How well do first-principles methods describe HoVO4 (I41/a)?

Lattice constant a. Calculations give 5.002 Å with PBEsol. Measurements give 5.021 Å (powder, X-ray diffraction).

Bulk modulus. Calculations give 164 GPa with r2SCAN and 161 GPa with PBEsol. In the lab it is 160 GPa (powder, high-pressure XRD in argon).

Lattice constant c. Calculations give 11.08 Å with PBEsol. Experiment gives 11.209 Å (powder, X-ray diffraction).